{"formula": "1:2 ordered perovskite Ba3MgTa2O9", "xc": "LAK", "cell volume per atom [Å³/atom]": 14.0, "lab value": "volume 13.65 Å³/atom (diffraction)"}
{"formula": "corundum-type Cr2O3", "xc": "DFT (PBEsol)", "bulk modulus [GPa]": 221, "lab value": "bulk modulus 234 GPa"}
{"formula": "BiCuOSe", "sg": "P4/nmm", "xc": "r2SCAN0", "cell parameter a [Å]": 3.900, "cell length c [Å]": 8.982, "lab value": "a = 3.929, c = 8.929 Å (powder XRD)"}
{"formula": "orthorhombic CsPbBr3", "sg": "Pnma", "xc": "vdW-DF2", "remark": "it relaxed far from the starting structure", "c33 [GPa]": 17.0, "c44 [GPa]": 5.2, "c66 [GPa]": 6.8}
{"formula": "ZnBr2", "sg": "I41/acd", "xc": "rev-vdW-DF2", "enthalpy of formation [eV/atom]": -0.88, "lab value": "formation enthalpy -328 kJ/mol, or -1.13 eV/atom (298 K)"}
{"formula": "Ta2NiS5", "sg": "Cmcm", "xc": "DFT (PBEsol)", "cell parameter a [Å]": 3.353, "lattice parameter b [Å]": 12.379, "cell length c [Å]": 14.947, "lab value": "a = 3.415, b = 12.146, c = 15.097 Å (orthorhombic, earlier experimental structure determination, on the paper's own axes)"}
{"formula": "TbFeO3", "sg": "Pnma", "xc": "PBE0", "enthalpy of formation [eV/atom]": -2.79, "lab value": "formation enthalpy -1384 kJ/mol (compiled experimental thermochemistry)"}
{"formula": "cotunnite-type SnCl2", "sg": "Pnma", "xc": "vdW-DF-cx", "cell volume per atom [Å³/atom]": 25.4, "lab value": "volume 26.49 Å³/atom (diffraction)"}
{"formula": "NaCaB5O6(OH)6·5H2O", "sg": "P-1", "xc": "SCAN", "enthalpy of formation [eV/atom]": -1.75}
{"formula": "alpha-Zr", "sg": "P63/mmc", "xc": "OFR2", "longitudinal wave velocity vl [km s⁻¹]": 4.82, "transverse elastic wave velocity [km s⁻¹]": 2.51, "θD [K]": 292, "lab value": "longitudinal speed of sound 4.692 km/s (hcp, polycrystal, 97.6% purity, textured), transverse speed of sound 2.25 km/s (polycrystal, 293 K), Debye temperature 290 K (compiled low-temperature limit)"}
{"formula": "D88 Zr5Si3", "xc": "HSE06+D3", "cell volume per atom [Å³/atom]": 18.2, "lab value": "volume 18.71 Å³/atom (diffraction)"}
{"formula": "zinc-blende CdS", "sg": "F-43m", "xc": "B3LYP", "θD [K]": 233, "lab value": "CdS (wurtzite, P63mc): Debye temperature 215 K (calorimetric, low-temperature limit)"}
{"formula": "CsSc(SeO3)2", "sg": "Pnma", "xc": "revTPSS", "cell parameter a [Å]": 17.973, "lattice parameter b [Å]": 5.648, "cell length c [Å]": 7.099, "lab value": "a = 17.48, b = 5.604, c = 6.992 Å (298 K, diffraction, on the paper's own axes)"}
{"formula": "B4C", "sg": "Cm", "xc": "PBE+D3", "static dielectric constant ε0": 8.2, "lab value": "B4C (rhombohedral, R-3m): static permittivity 10"}
{"formula": "Y5Pb3", "sg": "P63/mcm", "xc": "rVV10", "cell parameter a [Å]": 9.113, "cell length c [Å]": 6.663}
{"formula": "CeS", "sg": "Fm-3m", "xc": "DFT (PBEsol)", "bulk modulus [GPa]": 99, "lab value": "bulk modulus 82 GPa (powder, isothermal, static compression)"}
{"formula": "Rh2VSn", "sg": "I4/mmm", "xc": "vdW-DF3-opt2", "enthalpy of formation [eV/atom]": -0.40}
{"formula": "rock-salt BaTe", "xc": "HSE06, corrected for spin-orbit coupling", "enthalpy of formation [eV/atom]": -2.04, "lab value": "formation enthalpy -269.6 kJ/mol"}
{"formula": "Ba2YInSe5", "sg": "Cmc21", "xc": "HSEsol", "enthalpy of formation [eV/atom]": -1.88}
{"formula": "BiMnO3", "sg": "C2/c", "xc": "MS2", "net magnetic moment μ [μ_B/atom]": 0.80, "lab value": "saturation moment per atom 0.72 μB (monoclinic distorted perovskite, ceramic, 5 K, magnetometry)"}
{"formula": "YB4", "sg": "P4/mbm", "xc": "PBE0", "enthalpy of formation [eV/atom]": -0.63, "lab value": "formation enthalpy -261.7 kJ/mol (UB4 type, 298 K, reaction calorimetry with Pt)"}
{"formula": "γ-Sn3N4", "xc": "r2SCAN+rVV10", "orientation-averaged shear modulus G [GPa]": 108, "aggregate Young's modulus [GPa]": 272, "Poisson's ratio of a randomly oriented polycrystal": 0.264, "c11 [GPa]": 287, "c12 [GPa]": 145, "c13 [GPa]": 145, "lab value": "shear modulus 64 GPa (γ, spinel, nanoindentation)"}
{"formula": "rock-salt LiH", "xc": "r2SCAN+D4", "TO phonon frequency at Γ [cm⁻¹]": 609, "lab value": "zone-centre TO phonon 590 cm⁻¹ (6Li isotope, infrared reflectivity)"}
{"formula": "CdP4", "sg": "P21/c", "case": "on the r2SCAN structure", "xc": "r2SCAN with spin-orbit coupling", "calculated E_gap [eV]": 0.62, "lab value": "band gap 0.91 eV"}
{"formula": "MgTe2O5", "sg": "Pbcn", "xc": "revPBE", "enthalpy of formation [eV/atom]": -1.34}
{"formula": "Ag3PO4", "sg": "P-43n", "xc": "HSE06+D3", "cell parameter a [Å]": 5.984, "lab value": "a = 6.004 Å (diffraction structure determination)"}
{"formula": "half-Heusler TiNiSb", "xc": "DFT (r2SCAN)", "spin moment per Ti atom [μ_B]": 0.46}
{"formula": "SrHfO3", "sg": "Pnma", "case": "on the r2SCAN structure", "xc": "PBE0", "calculated minimum direct energy gap [eV]": 6.61, "lab value": "SrHfO3 (Pnma): band gap 6.1 eV (film, spectroscopic ellipsometry)"}
{"formula": "MnPSe3", "sg": "R-3", "xc": "PBE+U", "calculated E_gap [eV]": 1.89, "lab value": "optical gap 2.5 eV"}
{"formula": "1T-NiTe2", "sg": "P-3m1", "xc": "LAK", "spin moment per Ni atom [μ_B]": 0.00}
{"formula": "cochromite (CoCr2O4)", "xc": "hybrid DFT (HSE06)", "static dielectric constant ε0": 9.8}
{"formula": "NaInSe2", "sg": "R-3m", "xc": "DFT (LDA)", "cell parameter a [Å]": 3.928, "cell length c [Å]": 20.497, "lab value": "a = 3.972, c = 20.89 Å (powder, X-ray diffraction)"}